Task: estimate the PBEsol result for Zr3CuAu2Ga3Sn3 [P-1].
Answer: theoretical band gap 0.00 eV

Task: estimate the PET-OMAD-S (machine-learned potential) result for Au2InPd2Sb [P-4m2].
Answer: minimum optical phonon frequency ω_min at the Γ point (imaginary modes negative) 55.97 cm⁻¹

Q: What does r2SCANh give for YSc2AlN4 [Cmmm] (+3.6% biaxial strain in the (010) plane, other dimensions held)?
A: The theoretical minimum direct band gap is 1.365 eV.

Q: What does revPBE0 give for KRbO [P4/nmm]?
A: The theoretical minimum direct band gap is 3.515 eV.

Task: estimate the HSEsol result for HfCu2 [P6/mmm] (+1.5% biaxial strain in the (0001) plane).
Answer: minimum optical phonon frequency ω_min at the Γ point (imaginary modes negative) 113.1 cm⁻¹

Q: What does HISS give for K2P2SO5 [Imm2]?
A: The theoretical minimum direct band gap is 6.235 eV.

Q: What does r²SCAN give for HfTaCSb [P63mc]?
A: The ρ_calc is 12.40 g/cc, the mean nearest-neighbour distance is 2.409 Å, the a-axis length is 3.422 Å, the unit-cell edge length c is 13.03 Å and the average Ta-site bond length (3 nearest neighbors) is 2.246 Å.

Q: What does HSE06 give for Mg2CuIn [Cmmm] (remark: doubtful: it includes the strain energy of another functional's geometry)?
A: The ΔEf is -0.03 eV atom⁻¹.

Task: estimate the HSE06 result for hexagonal tungsten monocarbide [P-6m2] (+2.25% shear strain between [0001] and [11-20]) (remark: without LO-TO splitting).
Answer: highest phonon wavenumber at q = 0 (without LO–TO splitting) 658 cm⁻¹

Task: estimate the SCAN+rVV10 result for Hf4ZrS9Te [P3m1] (+1.5% uniaxial strain along [11-20]).
Answer: average DOS within approximately ±0.4 eV of the Fermi level 0.188 states/eV per atom

Q: What does HSE06 give for Li5CuO4 [C2/m] (remark: without LO-TO splitting)?
A: The highest phonon wavenumber at q = 0 (without LO–TO splitting) is 652 cm⁻¹.

Q: What does HSE06 give for TaNbAs2P2 [P1]?
A: The atomic volume is 16.8 Å³ per atom.

Q: What does r2SCAN+SOC give for Pt2AuCu [P4/mmm] (on the lattice of Ni2AuCu)?
A: The theoretical band gap is 0.00 eV.

Task: estimate the PBEsol result for MnP-type ZrTe [Pnma].
Answer: atomic volume 23.7 Å³ per atom
When it is measured, the volume is 24.20 Å³/atom (293 K, diffraction).

Q: What does HISS give for zinc molybdenum oxide [P2_1/c]?
A: The theoretical minimum direct band gap is 6.508 eV.
Measurements on ZnMoO4 (wolframite, P2/c) find a band gap of 3.22 eV.

Q: What does r2SCAN+rVV10 give for r-boron nitride [R3m] (at 4.5 GPa) (remark: doubtful: two programs disagree under rev-vdW-DF2)?
A: The κl,avg (300 K) is 376.5 W/m·K.
In experiments on BN (cubic, F-43m) at ambient pressure, the thermal conductivity is 6 W/(cm K) (polycrystal).

Q: What does HLE17 give for GeHf2Te3 [P-3m1]?
A: The average DOS within approximately ±0.2 eV of the Fermi level is 0.803 states/eV per atom.

Task: estimate the MACE-MPA-0 (machine-learned potential) result for KLiAl2Si2 [P4mm].
Answer: bulk modulus B 23 GPa

Task: estimate the r²SCAN result for HfWSi [Pnma].
Answer: ΔEf -0.65 eV atom⁻¹

Q: What does LDA give for CaCd2C3N6 [C2/m]?
A: The ΔEf is -0.39 eV atom⁻¹.

Task: estimate the GW (G₀W₀@PBEsol) result for K2BaW2O8 [R-3m].
Answer: theoretical band gap 6.83 eV

Q: What does PET-OMAD-S+D3(BJ) (machine-learned potential) give for La2LuScO6 [P2_1/c]?
A: The atomic volume is 13.7 Å³ per atom.

Q: What does r²SCAN give for BaRh2GaAs [I4mm] (-0.5% biaxial strain in the (100) plane)?
A: The atomic volume is 21.2 Å³ per atom.

Q: What does HSE06 give for GePb2Te3 [C2/m] (on the lattice of GeSn2Te3)?
A: The theoretical minimum direct band gap is 0.888 eV.

Q: What does PET-OMat-S (machine-learned potential) give for Zr6GaGe [P-6m2] (remark: doubtful: the cell is unstable against strain in DFT)?
A: The elastic modulus C44 is 53.27 GPa and the Hill-averaged Poisson ratio is 0.394.

Task: estimate the PBE0 result for InBAl3N5 [R3m].
Answer: theoretical minimum direct band gap 3.003 eV

Task: estimate the LDA result for Hf3C2F [P-3m1].
Answer: atomic volume 12.6 Å³ per atom

Q: What does MS1 give for SnCd3Te4 [I-42m]?
A: The atomic volume is 37.8 Å³ per atom.

Q: What does PBEsol give for Hf3ZrSe8 [P2/m] (remark: doubtful: it relaxed to a cell whose proportions differ from the given one's by over 8%; without LO-TO splitting)?
A: The highest phonon wavenumber at q = 0 (without LO–TO splitting) is 261 cm⁻¹.

Task: estimate the r2SCAN+SOC result for HfNbW2C4 [Cmmm] (on the lattice of HfNbTi2C4).
Answer: average DOS within approximately ±0.2 eV of the Fermi level 0.337 states/eV per atom

Task: estimate the PET-OMAD-S (machine-learned potential) result for stannite-type AZTS (+1% biaxial strain in the (110) plane, other dimensions held) (remark: without LO-TO splitting).
Answer: highest phonon wavenumber at q = 0 (without LO–TO splitting) 320 cm⁻¹

Q: What does PBEsol give for InCuHfSe3 [Cmcm]?
A: The Voigt–Reuss–Hill shear modulus is 25.77 GPa, the modulus of elasticity (Hill average) is 64.32 GPa, the Hill-averaged Poisson ratio is 0.248, the longitudinal wave velocity of the polycrystalline aggregate is 3.203 km/s and the polycrystalline shear wave velocity is 1.854 km/s.